## LiCdTeBr(120) surface (#31)
r2SCAN results
specific surface energy: 0.21 J/m^2

## ScGeTe₃ (#162)
r2SCAN results
mean atomic volume: 32.7 Å^3/atom

## beta-GaS
G0W0@r²SCAN results
calculated G₀W₀ gap: 2.71 eV
expt.: band gap = 2.59 eV (beta polytype, hexagonal, 77 K)

## PaPd6Bi (P4/mmm)
LDA results
mean atomic volume: 16.6 Å^3/atom

## Li₂PtAl₂ intermetallic (#164)
r2SCAN results
crystal density: 4.83 g/cc
formation energy with respect to competing phases: 241 meV/atom
atomisation energy per atom: 3.70 eV per atom
electronic density of states at the Fermi level N(E_F): 0.38 per eV per atom

## Zn₇Sn(SH)₈Cl₈ (#1)
r2SCAN results
shear modulus μ: 6 GPa
E: 15 GPa

## Sc₂Ni₉Ir intermetallic (#187)
r2SCAN results
heat of formation: -0.26 eV per atom

## Ba₄ZnO (barium zinc oxide) (#129), (112) surface plane
r2SCAN results
specific surface energy: 0.31 J/m^2

## KTl3Zn2B4O10 (P-1)
r2SCAN results
heat of formation: -1.97 eV per atom

## LaCu2Si (P63/mmc), (11-24) surface
r2SCAN results
specific surface energy: 1.21 J/m^2

## Sc₃As₅O₁₂ (#217)
r2SCAN results
heat of formation: -2.23 eV per atom

## KTi₂As₂O (#123)
r2SCAN results
remark: the magnetic order is undecided
maximum local magnetic moment: 0.21 μB
magnetic polarization J: 0.06 T
Fermi-level spin polarization magnitude: 33 %
E(lowest non-FM order) − E(FM): 0.0 meV per magnetic atom